DFT results

* zinc-blende InP (F-43m, No. 216): GFN1-xTB (tight binding) empirical Vickers hardness estimate 3.902 GPa, speed of sound (longitudinal, polycrystalline) 4.748 km s⁻¹, polycrystalline transverse sound velocity 2.386 km s⁻¹, Debye temperature ΘD from the average sound velocity 266.6 K; vs experiment: Vickers hardness = 435 kgf/mm², or 4.27 GPa (sphalerite, square pyramid, H50 load), longitudinal speed of sound = 5.13 km/s (zincblende, 300 K), transverse speed of sound = 3.08 km/s, Debye temperature = 420 K
* gamma-Si3N4: PET-OMat-S (machine-learned potential) empirical Vickers hardness estimate 37.58 GPa, speed of sound (longitudinal, polycrystalline) 12.68 km s⁻¹, polycrystalline transverse sound velocity 7.941 km s⁻¹, Debye temperature ΘD from the average sound velocity 1279 K; vs experiment: hardness = 35.3 GPa (cubic spinel (c-Si3N4, γ)), longitudinal speed of sound = 12.55 km/s (cubic spinel (gamma), ceramic, Brillouin scattering), transverse speed of sound = 7.84 km/s (cubic spinel (gamma), ceramic, Brillouin scattering); Si3N4 (phase not stated): Debye temperature = 1248 K
* indium arsenide InAs (Pa-3, No. 205): RPBE empirical Vickers hardness estimate 3.581 GPa, speed of sound (longitudinal, polycrystalline) 3.691 km s⁻¹, polycrystalline transverse sound velocity 2.072 km s⁻¹, Debye temperature ΘD from the average sound velocity 224.7 K; vs experiment: InAs (F-43m): longitudinal speed of sound = 4.2 km/s, transverse speed of sound = 2.35 km/s, Debye temperature = 249 K (bulk value); InAs (sphalerite, F-43m): Vickers hardness = 3.3 GPa
* zinc-blende GaSb (F-43m): optB88-vdW empirical Vickers hardness estimate 4.197 GPa, speed of sound (longitudinal, polycrystalline) 3.917 km s⁻¹, polycrystalline transverse sound velocity 2.309 km s⁻¹, Debye temperature ΘD from the average sound velocity 243.8 K; vs experiment: microindentation hardness = 4.48 GPa, longitudinal speed of sound = 4.26 km/s (298 K), transverse speed of sound = 2.52 km/s, Debye temperature = 266 K (zincblende, 300 K)